formula, space group, case, functional, remark, result, experiment
cubic AlIn3P4, P-43m, -, DFT (PBEsol), doubtful, mean electronic relative permittivity 10.32; long-wavelength refractive index (mean over directions) 3.213, -
A-type Lu2O3, P-3m1, -, AM05, -, theoretical smallest direct gap 4.031 eV, "Lu2O3 (cubic, Ia-3): band gap = 5.8 eV"
monoclinic Na2CoRuO4, C2/m, under biaxial strain of +0.8% in the (100) plane, DFT (PBE), -, theoretical band gap 0.00 eV, -
K2Te, Fm-3m, -, MS2, -, volume 45.1 Å³ per atom, volume = 45.15 Å³/atom (diffraction)